Calculated properties

r2SCAN predicts that CaPbTi2O6 (P4mm) has a formation enthalpy of -3.00 eV atom⁻¹.
GLLB-SC predicts that Ge5SiN8 (F-43m) (-3% biaxial strain in the (001) plane, other dimensions held) has a computed bandgap of 3.78 eV.
LAK gives SnGeSi2O8 (Cmm2) (-2% biaxial strain in the (001) plane) a me* of 0.34 m₀.
PET-OMAD-S (machine-learned potential) predicts that BiHfSrKO6 (F-43m, no. 216) (+0.75% biaxial strain in the (001) plane) has an energy relative to the unstrained structure of 1.595 meV per atom and a half-trace of the in-plane stress tensor (compression negative) of 2.405 GPa.
MACE-MPA-0 (machine-learned potential) predicts that W6RhPt (P4/mmm) (+2% biaxial strain in the (001) plane) has an energy relative to the unstrained structure of 7.487 meV per atom and a half-trace of the in-plane stress tensor (compression negative) of 3.482 GPa.
PBE+U gives Mn4Cr3BaO12 (R-3, no. 148) a largest atomic spin magnetic moment of 3.920 Bohr magnetons.
PBE+D3 gives BiSb3S6 (R3m, no. 160) a stiffness matrix element C13 of 17.30 GPa, a stiffness matrix element C33 of 31.21 GPa, a stiffness matrix element C44 of 19.53 GPa and a Poisson's ratio (Voigt–Reuss–Hill average) of 0.224.
r²SCAN+D4 predicts that T′-CuLa2O4 (I4/mmm, no. 139) (remark: doubtful) has a density of states N(E) averaged over approximately EF ± 0.2 eV of 0.105 states/eV per atom.
vdW-DF-cx gives SnTi3O4 (Imm2, no. 44) (remark: doubtful: it includes the strain energy of another functional's geometry) a formation enthalpy of -2.30 eV atom⁻¹.
PET-OMAD-S+D3(BJ) (machine-learned potential) gives Cd2Hg2Cl3I5 (Pmm2) (+1% biaxial strain in the (001) plane) (remark: doubtful: it relaxed to a cell whose proportions differ from the given one's by over 8%) a mean atomic volume of 32.0 Å3/atom.
PBEsol gives a 2D form of SnO (+1% uniaxial strain along a shortest lattice vector) an ionization potential of 5.50 eV.
LDA predicts that Pd2HgMgO4 (C2/m) has a mean atomic volume of 12.5 Å3/atom.
vdW-DF-cx predicts that 39R-SiC has a computed direct band gap of 2.915 eV. In experiments on SiC (cubic, F-43m), the smallest direct gap is 6.0 eV (300 K).
PBEsol gives L10 VIr (P4/mmm) (+0.75% biaxial strain in the (001) plane) (remark: without LO-TO splitting) a highest Γ-point phonon frequency of 244 cm^-1.
r2SCAN predicts that ordered Ga0.75Al0.25As (I-42m, no. 121) (+1% biaxial strain in the (100) plane) (remark: without LO-TO splitting) has a highest Γ-point phonon frequency of 358 cm^-1.
PBE gives TiZrPb2O6 (I4mm, no. 107) (+1.6% uniaxial strain along [001]) an energy relative to the unstrained structure of 0.116 meV per atom and a σ_uniaxial (tensile > 0) of 0.161 GPa.
PBE+D3(BJ) predicts that SnSi4C5 (P3m1) has a mean atomic volume of 11.4 Å3/atom.
r2SCAN predicts that ordered InP0.5As0.5 (P3m1, no. 156) has a computed bandgap of 0.29 eV.
PBE predicts that TaLaO4 (P-4m2, no. 115) has a mean atomic volume of 12.8 Å3/atom. When TaLaO4 (Cmc21) is measured, the volume is 13.70 Å³/atom (diffraction).
PBE gives TaWC2 (R-3m) (-4.5% biaxial strain in the (10-10) plane, other dimensions held) a density of states N(E) averaged over approximately EF ± 0.2 eV of 0.355 states/eV per atom, a mean magnitude of the group velocity on the Fermi surface of 7.661 10⁵ m/s, an energy relative to the unstrained structure of 128.4 meV per atom and a half-trace of the in-plane stress tensor (compression negative) of -46.67 GPa.
MACE-MPA-0 (machine-learned potential) predicts that GaCuCl4 (Cmmm, no. 65) (at 4 GPa) has a mean atomic volume of 20.0 Å3/atom. Experiment gives GaCuCl4 (P-42c) at ambient pressure a volume of 24.90 Å³/atom (288 K, diffraction).
GFN1-xTB (tight binding) gives MoSSe (P-6m2, no. 187) (remark: doubtful: it relaxed to a cell whose proportions differ from the given one's by over 8%) a mean atomic volume of 19.0 Å3/atom.
GW (G₀W₀@PBE) gives ScAsSe2Te (R3m, no. 160) (on the lattice of ScSbSe2Te) (remark: doubtful: the step to a band edge, which was taken from another method's bands, may not hold here) a computed bandgap of 0.52 eV.
r²SCAN+rVV10 predicts that FeKSe2 (C2/c, no. 15) (+2% biaxial strain in the (001) plane) has a total magnetic moment per atom of 0.00 μ_B/atom.
PBE predicts that Li2AuGa (F-43m) has a density of states N(E) averaged over approximately EF ± 0.2 eV of 0.303 states/eV per atom and a mean magnitude of the group velocity on the Fermi surface of 10.18 10⁵ m/s.
PBE gives tetragonal Mn2Sb (+1.5% uniaxial strain along [001]) an average strain perpendicular to the loading direction of -0.309 %.
r2SCAN gives InGaS3 (R3c) (-1.5% biaxial strain in the (0001) plane) an energy relative to the unstrained structure of 5.410 meV per atom and a half-trace of the in-plane stress tensor (compression negative) of -2.916 GPa.
PBEsol gives a 2D form of ordered MoSe1.75S0.25 a me* of 0.68 m₀.
PBE predicts that Hf2CO (R-3m) has a mean atomic volume of 12.4 Å3/atom.
HSE06 predicts that GeSi5C6 (P31m, no. 157) has a computed bandgap of 3.27 eV.
PBEsol predicts that Zr3Si3N8 (C2, no. 5) (at 12 GPa) has a computed direct band gap of 1.507 eV.
MACE-MPA-0 (machine-learned potential) predicts that cubic PbCsF3 (+1% uniaxial strain along [111], other dimensions held) has an energy relative to the unstrained structure of 0.384 meV per atom and a σ_uniaxial (tensile > 0) of 0.519 GPa.